Simulation summary

Q: What does r²SCAN give for silver gallium ditelluride (AgGaTe2) (I-42d)?
A: The C33 is 59.66 GPa, the C44 is 24.73 GPa, the Poisson's ratio νH in the Hill approximation is 0.327, the polycrystalline longitudinal elastic wave velocity vl is 3.478 km/s, the S-wave velocity of the polycrystalline material is 1.762 km/s and the Debye temperature from elastic constants is 188.1 K.
In experiments on it, the longitudinal speed of sound is 2.99 km/s and the Debye temperature is 212 K (chalcopyrite).

Q: What does TPSS give for O5 Pb1 S2 (P21/c) ((001) in-plane biaxial strain of +3%)?
A: The calculated E_gap is 3.87 eV.

Q: What does PBEsol give for Ga2 O4 Pb1 (Cc) ((001) in-plane biaxial strain of +1.5%)?
A: The calculated minimum direct energy gap is 3.419 eV.

Q: What does rigid-ion Morse (force field) give for Ge1 O4 Si1 (Pmn21)?
A: The atomic volume is 8.9 Å³/atom.

Q: What does PBEsol give for Ca1 O6 Pb1 Zr2 (Cmmm)?
A: The E_f is -2.96 eV atom⁻¹.

Task: estimate the r2SCAN+D3(BJ) result for C2 Ge1 Si1 (P-6m2) (+1% axial strain in the [0001] direction).
Answer: static εr 10.9

Q: What does PBEsol give for As1 Bi1 Ga2 (P-4m2) (at the lattice parameters of Ga2AsSb) (remark: doubtful)?
A: The C44 is 29.98 GPa, the Poisson's ratio νH in the Hill approximation is 0.337, the polycrystalline longitudinal elastic wave velocity vl is 3.782 km/s, the S-wave velocity of the polycrystalline material is 1.877 km/s and the Debye temperature from elastic constants is 212.9 K.

Task: estimate the PBEsol result for Ag3 Co1 Ni2 (Cm) (at the lattice parameters of CoNi2Cu3).
Answer: avg. NN distance rNN 2.350 Å and average Ag-site bond length (14 nearest neighbors) 2.587 Å

Task: estimate the r²SCAN result for Mo2 N3 Nb1 (P63/mmc).
Answer: atomic volume 10.3 Å³/atom

Task: estimate the r²SCAN result for Al1 As5 In5 Sb1 (Pm) (remark: doubtful: the gap is so narrow that the bands may be inverted).
Answer: mh* (harmonic average over directions) 0.061 m_0

Task: estimate the PBE result for hafnium zirconate (HfZrO4) (C2/m) (remark: doubtful).
Answer: mh* (harmonic average over directions) 0.717 m_0

Q: What does PBEsol give for trilithium nitride (Li3N) (P6/mmm) ([0001] axis strained by +1%, remaining dimensions unchanged)?
A: The calculated E_gap is 1.03 eV.
Experimentally, unstrained Li3N (hexagonal alpha-Li3N, P6/mmm) has a band gap of 2.18 eV (single crystal, optical measurement).

Task: estimate the PBEsol result for ThCr2Si2-type LaCo2P2 (I4/mmm).
Answer: magnetic moment per atom 0.16 μB per atom
In experiments on LaCo2P2 (I4/mmm), the net moment is 0.184 μB/atom (at 2 K, from Arrott plots of the magnetisation, on a single crystal).

Q: What does HSE06@PBE give for PbHgS2 (P3m1)?
A: The calculated E_gap is 1.40 eV.

Task: estimate the PBE result for Co1 Fe6 Pt1 (P4/mmm) (-3.6% axial strain in the [110] direction).
Answer: magnetic moment per atom 2.28 μB per atom

Task: estimate the PBEsol result for Pb2WTeO8 (I-4).
Answer: CBM effective mass 1.40 m_0